Calculated properties

Eu2MnSi2O7 (P-421m) by HSE06 -> calculated lowest direct bandgap 2.14 eV
KSmSiSe4 (P21) by HSE06 (remark: 4f levels left out) -> calculated lowest direct bandgap 3.09 eV
sodium niobium oxide (phase Q) by HSE06 -> calculated lowest direct bandgap 3.84 eV, calculated band gap in the presence of spin-orbit coupling 3.84 eV [measured: optical gap 3.52 eV (at an unstated temperature, from a diffuse-reflectance Tauc plot, on a powder)]
Rb2KUTe4 (P2/m) by HSE06 -> calculated lowest direct bandgap 1.02 eV
NaNd4N2I7 (Pna21) by r²SCAN+rVV10 (remark: 4f levels left out) -> calculated lowest direct bandgap 3.02 eV, calculated band gap in the presence of spin-orbit coupling 2.83 eV, calculated minimum direct band gap with spin-orbit coupling 2.85 eV
FeTe2O5 (Pna21) by HSE06 -> calculated lowest direct bandgap 2.28 eV, calculated band gap in the presence of spin-orbit coupling 2.23 eV
MgCd5As2Cl6 (P-3m1) by r²SCAN+rVV10 -> calculated lowest direct bandgap 2.30 eV
strontium chromium fluoride (Sr5Cr3F19) (P1) by HSE06 -> calculated lowest direct bandgap 4.65 eV
Na5CoO2(CO3) (P2) by HSE06 -> calculated lowest direct bandgap 2.82 eV
FrHgCmSe3 (Cmcm) by HSE06 -> calculated lowest direct bandgap 2.22 eV, calculated band gap in the presence of spin-orbit coupling 2.05 eV
C10H18Cu2N4O10 (P-1) by HSE06 -> calculated lowest direct bandgap 4.12 eV
C14H28N4O18S2V2 (P-1) by HSE06 -> calculated lowest direct bandgap 4.00 eV